compound  symmetry  system  lab value  method  result
monoclinic Ba8MgMn3O12  Pm, #6  -  -  r2SCAN+U  G 35 GPa; E 91 GPa
NaCo2O4  R-3m  -  -  r2SCAN  V/N 11 Å³/atom
tetragonal In4AsP3  I-42m, #121  -  -  HSE06  computed bandgap 1.2 eV
NaLuO2  R-3m  -  -  DD-RSH-CAM with spin-orbit coupling  computed minimum direct energy gap less the fundamental gap with the dielectric-dependent range-separated hybrid DD-RSH-CAM 0.00 eV
Ag2NiAlO4  P2/m  (100) surface, slab: large  -  BEEF-vdW, on RPBE's structures  O adsorption energy (BEEF-vdW) 2.79 eV; OOH adsorption energy (BEEF-vdW) 3.61 eV; BEEF-vdW adsorption energy difference E_ads(O) − E_ads(OOH) -0.82 eV
orthorhombic Mg2CdZn2Se5  Imm2, #44  -  -  r2SCAN+rVV10  compression modulus 57 GPa
tetragonal In3GaN4(102)  I-42m, #121  -  -  r2SCAN+rVV10  ionization potential 5.5 eV
orthorhombic SrTeSe3  Pnma, #62  -  -  r2SCAN+rVV10  compression modulus 50 GPa
hexagonal HfBeGe  P6_3/mmc, #194  -  -  r2SCAN  average formation energy E_f for a vacancy set 1.22 eV
rhombohedral Rb2Ba2Ca3H12  R-3, #148  -  -  an estimate of Ce³⁺'s light (PBEsol ΔSCF and a learned potential's force constants)  estimated ΔE_Stokes(Ce³⁺) 0.34 eV; estimated bandwidth of each component of the Ce³⁺ emission doublet at 300 K 344 meV
orthorhombic Cs2Pt4Ge3Si(010)  Cmcm, #63  -  -  RPBE  γ_surf 0.2 J m-2
orthorhombic Al3AsP2  Cmc2_1, #36  -  -  r2SCAN's bands and phonons, by Fröhlich's formula  dimensionless Fröhlich carrier–phonon coupling (greater of αe and αh, r²SCAN phonons) 0.4
monoclinic NaTaSiO5  C2/c, #15  -  -  r2SCAN  magnetic moment per atom 0.0 μB per atom
monoclinic RhTiCl6  C2, #5  -  -  r2SCAN+U  ΔHf -1.4 eV/atom
NaRuO4  I41/a  -  -  r2SCAN  compression modulus 34 GPa
orthorhombic Ca2YNiGa3(001)  Imm2, #44  spin-paired calculation  -  PBEsol  γ_surf 0.5 J m-2
monoclinic PtGe3O8  C2/m, #12  -  -  r2SCAN  magnetic moment per atom 0.0 μB per atom
tetragonal Ca4YO5  I4/mmm, #139  -  -  r2SCAN  V/N 14 Å³/atom
tetragonal CdIn2GeN4  I-42m, #121  -  -  r2SCAN  ΔHf -0.1 eV/atom
tetragonal ZnGa14GeN16  P-42m, #111  -  -  r2SCANh  computed bandgap 2.9 eV
monoclinic In12Ga11Si2P23  Pm, #6  -  -  r2SCAN  V/N 23 Å³/atom
monoclinic InSeS(102)  P2_1/c, #14  -  -  r2SCAN+rVV10  γ_surf 0.5 J m-2
monoclinic PaO(CO3)(OH)  P2_1, #4  -  -  r2SCAN+rVV10  ΔHf -2.3 eV/atom
Ba7Al2Se9  P312  -  -  r2SCAN+rVV10  magnetic moment per atom 0.0 μB per atom
cubic Ca16NiS15  Im-3m, #229  -  -  r2SCAN  ΔHf -2.3 eV/atom
high-temperature tetragonal niobium oxyphosphate(001)  -  -  -  r2SCAN  ionization potential 9.1 eV
orthorhombic Na2S·5H2O  Cmcm, #63  -  -  r2SCAN  compression modulus 30 GPa
Mn3AlC  Pm-3m  -  -  r2SCAN  compression modulus 118 GPa
Pt7RhO15Cl  R3  -  -  B3LYP  V/N 11 Å³/atom
tetragonal NaLiCd2Al2F12  I4_1/acd, #142  -  -  r2SCAN+rVV10  compression modulus 69 GPa
monoclinic BaTeO3 (barium tellurite)  P2_1/m, #11  -  smallest direct gap 3.8 eV (powder, diffuse reflectance)  HSE06  computed Eg^dir 3.90 eV
tetragonal BeF2 (beryllium fluoride)  I4/mcm, #140  -  -  r2SCAN+rVV10  magnetic moment per atom 0.0 μB per atom